{"formula": "Ti2NbSi2", "sg": "P4/mbm", "xc": "MS-PBEl", "volume per atom [Å^3/atom]": 15.4}
{"formula": "manganese nickel germanide Mn2NiGe", "sg": "P4/mmm, No. 123", "xc": "MACE-MPA-0 (machine-learned potential)", "volume per atom [Å^3/atom]": 12.5}
{"formula": "hafnium zirconium titanium oxide HfZr2TiO8", "sg": "Cmm2, No. 35", "xc": "DFT (r2SCAN)", "volume per atom [Å^3/atom]": 12.2}
{"formula": "MoP", "sg": "P-6m2", "case": "-2% biaxial strain in the (11-20) plane", "experimental value": "unstrained MoP (P-6m2): volume 14.35 Å³/atom (diffraction)", "xc": "DFT (r2SCAN)", "volume per atom [Å^3/atom]": 14.1}